{"compound": "A-lanthanum oxide", "expt.": "bulk modulus = 113 GPa (powder, high-pressure equation of state)", "method": "GGA-PBEsol", "bulk modulus B [GPa]": 124}
{"compound": "Mg-La compound MgLa2", "space_group": "No. 15", "method": "MS2", "remark": "doubtful: it includes the strain energy of another functional's geometry", "heat of formation [eV/atom]": -0.03}
{"compound": "AlLaSn", "space_group": "P63/mmc", "method": "OFR2", "volume per atom [Å^3/atom]": 26.1}
{"compound": "NaLi3Sr2Te4", "space_group": "Cm", "method": "PET-MAD-S 1.6 (machine-learned potential)", "G_Hill [GPa]": 17.41, "polycrystalline Young's modulus (Hill) [GPa]": 43.76, "ν_VRH": 0.257, "polycrystalline longitudinal elastic wave velocity v_l [km/s]": 3.642, "polycrystalline transverse sound velocity [km/s]": 2.083, "θ_D from elastic constants [K]": 221.3}
{"compound": "CdHg3STe3", "space_group": "Amm2", "method": "PET-OMat-S (machine-learned potential)", "heat of formation [eV/atom]": -0.23}
{"compound": "molybdenum monoarsenide", "space_group": "No. 187", "system": "[0001] axis strained uniaxially by -2%", "method": "HSEsol+SOC", "computed electronic band gap [eV]": 0.00}
{"compound": "CsBa2O6I", "space_group": "R3", "method": "GGA-PBEsol", "crystallographic density D_x [g cm⁻³]": 5.252, "Ba–neighbour distance averaged over the 6 closest atoms [Å]": 2.693}
{"compound": "yttrium ruthenium phosphide YRu2P2", "space_group": "No. 139", "method": "GGA-PBEsol", "volume per atom [Å^3/atom]": 15.2}
{"compound": "K2ThCu2S4", "space_group": "C2/m", "system": "+0.5% biaxial strain in the (100) plane", "method": "r²SCAN", "energy relative to the unstrained structure [meV per atom]": 0.306, "half-trace of the in-plane stress tensor (compression negative) [GPa]": 0.417}
{"compound": "ordered Hf0.5Zr1.5Zn", "space_group": "No. 99", "system": "fixed HfZr3Au2 cell", "method": "GGA-PBEsol", "DOS near E_F (about ±0.2 eV) [states/eV per atom]": 1.020, "unscreened plasma energy averaged over polarisation directions [eV]": 3.866, "ab-plane unscreened plasma frequency [eV]": 4.224, "Drude plasma energy ħω_p along the c axis [eV]": 3.027, "direction-averaged resistivity scaling figure of merit (ρ_0λ) [10⁻¹⁶ Ω m²]": 12.00, "(ρλ)_ab [10⁻¹⁶ Ω m²]": 10.27}
{"compound": "ordered GaP0.6As0.4", "space_group": "No. 8", "system": "under 1 GPa", "expt.": "GaP0.6As0.4 (alloy, F-43m): smallest direct gap = 2.16 eV (polycrystal, 1e+17 carriers per cm³, 300 K, electroreflectance)", "method": "DD-r²SCANH+SOC", "computed minimum direct band gap [eV]": 2.287}
{"compound": "titanium vanadium nitride TiVN", "space_group": "No. 129", "method": "vdW-DF3-opt2", "computed electronic band gap [eV]": 0.00}
{"compound": "calcium nickel phosphide CaNi2P4", "space_group": "No. 139", "method": "r²SCAN", "heat of formation [eV/atom]": -0.69}
{"compound": "Ba-Ag-Ga compound BaAgGa6", "space_group": "No. 123", "method": "PET-OMat-S (machine-learned potential)", "volume per atom [Å^3/atom]": 22.0}
{"compound": "La3LuS4TeSe", "space_group": "No. 1", "method": "GGA-PBEsol", "volume per atom [Å^3/atom]": 31.5}
{"compound": "ScSbO4", "space_group": "No. 65", "method": "GGA-PBEsol", "remark": "without LO-TO splitting", "ω_max(Γ) [1/cm]": 755}
{"compound": "BaSrPd2Zn2", "space_group": "P-3m1", "method": "GGA-PBEsol", "remark": "without LO-TO splitting", "ω_max(Γ) [1/cm]": 181}
{"compound": "hafnium niobium molybdenum nitride HfNbMoN3", "space_group": "No. 149", "method": "HSE", "lowest Γ-point phonon frequency excluding acoustic modes (imaginary reported as negative) [1/cm]": 122.0}
{"compound": "rubidium zinc oxide Rb2ZnO2", "space_group": "No. 72", "method": "GGA-PBEsol", "G_Hill [GPa]": 10.98, "polycrystalline Young's modulus (Hill) [GPa]": 30.25, "ν_VRH": 0.378, "polycrystalline longitudinal elastic wave velocity v_l [km/s]": 3.405, "polycrystalline transverse sound velocity [km/s]": 1.510}
{"compound": "ordered ZrS0.5SeTe0.5", "space_group": "No. 6", "system": "uniaxially strained by +2.4% along [001], zero transverse strain", "method": "rVV10", "DOS near E_F (about ±0.2 eV) [states/eV per atom]": 0.115, "energy relative to the unstrained structure [meV per atom]": 4.556, "uniaxial tensile stress (negative in compression) [GPa]": 2.202}
{"compound": "Zr2CN", "space_group": "No. 99", "method": "vdW-DF2", "heat of formation [eV/atom]": -1.39}
{"compound": "Fr2LuAgBr6", "space_group": "Fm-3m", "method": "r²SCAN+D3(BJ)-ATM", "CBM effective mass [mₑ]": 0.28}
{"compound": "RbSrCaO6I", "space_group": "No. 146", "system": "under 10 GPa", "method": "GGA-PBEsol", "volume per atom [Å^3/atom]": 14.1}
{"compound": "ordered HfRhAs0.5P0.5", "space_group": "No. 115", "method": "HSE", "computed minimum direct band gap [eV]": 1.285}
{"compound": "layered perovskite Rb2MgF4", "system": "[100] axis strained uniaxially by +1%", "expt.": "unstrained Rb2MgF4 (K2NiF4 type, I4/mmm): a = 4.055, c = 13.79 Å", "method": "HSE", "c-axis length [Å]": 13.87, "crystallographic density D_x [g cm⁻³]": 3.869, "mean nearest-neighbor separation [Å]": 2.265, "minimum first-shell distance around Mg [Å]": 1.994, "d_max from Mg to its first coordination shell [Å]": 2.062, "average lateral strain [%]": -0.260}
{"compound": "hafnium zirconium molybdenum nitride HfZr2MoN4", "space_group": "No. 47", "method": "LDA", "remark": "doubtful: it includes the strain energy of another functional's geometry", "heat of formation [eV/atom]": -1.78}
{"compound": "ordered Sn0.25Ge1.75C", "space_group": "No. 156", "system": "[11-20] axis strained uniaxially by +0.5%", "method": "r²SCAN", "lattice parameter a [Å]": 3.523, "c-axis length [Å]": 17.80, "crystallographic density D_x [g cm⁻³]": 5.840, "mean nearest-neighbor separation [Å]": 2.088, "minimum first-shell distance around Ge [Å]": 1.969, "d_max from Ge to its first coordination shell [Å]": 2.446}
{"compound": "copper zinc germanide CuZn2Ge", "space_group": "No. 25", "method": "HSE", "lowest Γ-point phonon frequency excluding acoustic modes (imaginary reported as negative) [1/cm]": 48.64}
{"compound": "ruthenium palladium nickel germanide RuPd2NiGe2", "space_group": "No. 115", "system": "[001] axis strained uniaxially by +1%", "method": "r²SCAN", "average lateral strain [%]": -0.447}
{"compound": "ordered K0.5Rb1.5TlI3", "space_group": "No. 5", "method": "PET-MAD-S 1.6 (machine-learned potential)", "volume per atom [Å^3/atom]": 47.2}
{"compound": "cadmium mercury zinc sulfide Cd2HgZn3S6", "space_group": "No. 156", "system": "(10-10)-plane biaxial strain: +1%", "method": "r²SCAN", "remark": "doubtful", "orientationally averaged electronic relative permittivity ε_r,∞": 5.976, "static refractive index n(0) averaged over directions": 2.445}
{"compound": "Y-Zn-Fe compound Y2ZnFe3", "space_group": "No. 166", "method": "MS1", "DOS near E_F (about ±0.2 eV) [states/eV per atom]": 0.999, "spin polarization around the Fermi energy [%]": -34.93, "maximum site-projected spin moment [Bohr magnetons]": 2.048}